Formula  Symmetry  Case  Method  Remark  Result  lab value
NbW2TaSe8  P3m1  -  r²SCAN  doubtful: it includes the strain energy of another functional's geometry  formation enthalpy -0.7 eV per atom  -
AuInMn$_{2}$  P4/mmm  biaxial ε$_{∥}$ = -1%, (110) plane  GGA-PBE  -  net magnetization 0.0 Bohr magnetons per atom  -
ordered Ga$_{0.6}$Al$_{0.4}$N  R3m  -  r²SCAN  -  a-axis lattice constant 3.147 angstrom; c-axis length 38.56 angstrom; ρ 5.018 g/cm^3; average distance from each atom to its closest neighbor 1.915 angstrom; shortest Ga–X distance (X in the first shell) 1.935 angstrom; maximum first-shell bond length around gallium 1.963 angstrom  -
WMoS4  -  sheet, +1.5% uniaxial strain along a shortest lattice vector  GGA-PBE  -  orientationally averaged effective hole mass (harmonic average) 2.565 m_e; strain energy 2.446 meV per atom; uniaxial stress (tension positive) 1.850 N/m  -
B$_{3}$N$_{4}$Sb  Pmm2  at 1.5 GPa  GFN1-xTB (tight binding)  -  density of states N(E) averaged over approximately E$_{F}$ ± 0.4 eV 0.128 states/eV per atom  -
3R-molybdenum disulfide  R3m  +2.4% strain applied along the [11$\bar{2}$0] axis  r²SCAN+rVV10  doubtful  average electron effective mass 0.63 m_e  MoS2 (P63/mmc): electron mass 0.85 m_e (approximate, electron-doped surface layer, density of order 1e13 cm-2, ARPES)
51R-silicon carbide  -  biaxial ε$_{∥}$ = +4.5%, (0001) plane  Tersoff (force field)  -  strain energy 70.12 meV per atom; direction-averaged in-plane stress σ$_{ip}$ (positive for tension) 22.61 GPa  -
Zr3PtS8  R-3m  -  GGA-PBE  -  average electron effective mass 0.45 m_e  -
C49 titanium disilicide  -  biaxial ε$_{∥}$ = +0.5%, (010) plane  PET-MAD-S 1.6 (machine-learned potential)  -  atomic volume 14 Å³ per atom  unstrained TiSi2 (Fddd): volume 14.14 Å³/atom (diffraction)
ClMn$_{2}$N  P3m1  -  PET-OMat-S (machine-learned potential)  -  G$_{VRH}$ 35.88 GPa; VRH-averaged elastic modulus E 97.64 GPa; elastic stiffness constant C$_{11}$ 227.6 GPa; elastic stiffness constant C$_{12}$ 153.6 GPa; elastic stiffness constant C$_{13}$ 48.73 GPa; elastic stiffness constant C$_{33}$ 156.6 GPa  -
FeSi-type RuSi  P213  -  LDA  -  computed band gap 0.2 eV  band gap 0.26 eV (electrical transport)
Cd$_{2}$N$_{4}$WZn  Pc  (001) in-plane biaxial strain of +1.5%, no out-of-plane cell relaxation  GGA-PBE  -  average electron effective mass 0.76 m_e  -
K2SrH2Br2  P4/mmm  -  MACE-MPA-0+D3(BJ) (machine-learned potential)  without LO-TO splitting  highest phonon wavenumber at q = 0 (without LO–TO splitting) 1230 cm⁻¹  -
Cu$_{8}$O$_{2}$SSe  F$\bar{4}$3m  -  GGA-PBEsol  -  average electron effective mass 0.55 m_e  -
S$_{2}$SnSr  P2$_{1}$/c  -  r²SCAN+D3(BJ)-ATM  -  formation enthalpy -1.6 eV per atom  -
MnTe  -  sheet, on the lattice of CuTe  GGA-PBEsol  -  net magnetization 0.7 Bohr magnetons per atom  -
Hf2Zr3TiN6  Cm  +1% biaxial strain in the (001) plane  GGA-PBEsol  -  atomic volume 11 Å³ per atom  -
ordered NbS$_{1.5}$Se$_{0.5}$  P3m1  -  LDA  -  atomic volume 19 Å³ per atom  -
InAl5N6  Cm  -  HSE06@PBE  -  computed E$_{g}$ (direct) 3.603 eV  -
ordered Mg$_{0.25}$Cd$_{0.25}$Zn$_{0.5}$O  Pm  -  GGA-PBEsol  doubtful  static dielectric constant κ 10  -
rutile niobium dioxide  -  -  CHGNet 0.3.0 (machine-learned potential)  -  atomic volume 12 Å³ per atom  NbO2 (I41/a): volume 11.71 Å³/atom (diffraction)
NiPtSi$_{2}$  Pmn2$_{1}$  -  r²SCAN  -  density of states N(E) averaged over approximately E$_{F}$ ± 0.2 eV 0.244 states/eV per atom  -
ordered Hf$_{0.5}$Ti$_{1.5}$N  Amm2  +1% strain along [010], no Poisson relaxation  RPBE  -  density of states N(E) averaged over approximately E$_{F}$ ± 0.2 eV 0.507 states/eV per atom; strain energy 1.443 meV per atom; tension-positive uniaxial stress 3.318 GPa  -
NbO$_{4}$  P4/mcc  -  MACE-MPA-0 (machine-learned potential)  -  formation enthalpy -1.1 eV per atom  -
Mg$_{2}$Ni$_{9}$O$_{13}$  C2/m  -  r²SCAN  -  largest single-site spin moment (m$_{max}$) 1.530 μ_B  -
α-quartz silica  -  +1% strain applied along the [11$\bar{2}$0] axis  HSE06@PBE  -  computed band gap 7.6 eV  unstrained SiO2 (hexagonal, P3121): band gap 8.9 eV (direct)
ilmenite zinc metastannate  -  (10$\bar{1}$0) in-plane biaxial strain of +1%, no out-of-plane cell relaxation  GGA-PBEsol  -  strain energy 2.128 meV per atom; direction-averaged in-plane stress σ$_{ip}$ (positive for tension) 3.349 GPa  -
SnO$_{2}$ (tin dioxide)  -  two-dimensional (2D) nanosheet  GGA-PBEsol  -  electron affinity χ 5.7 eV  -
CoSiW  Amm2  -  SevenNet-l3i5 (machine-learned potential)  -  atomic volume 12 Å³ per atom  -
O$_{4}$TiW  Cmmm  at 2 GPa  r²SCAN  -  atomic volume 11 Å³ per atom  -
CsMn$_{2}$P$_{2}$  I4/mmm  biaxial ε$_{∥}$ = -0.75%, (110) plane  PET-OMat-S (machine-learned potential)  -  atomic volume 21 Å³ per atom  unstrained CsMn2P2 (I4/mmm): volume 23.87 Å³/atom (diffraction)
NbW2Mo  Pm  +1.5% uniaxial strain along [100]  PET-MAD-S 1.6 (machine-learned potential)  -  strain energy 2.580 meV per atom; tension-positive uniaxial stress 3.285 GPa  -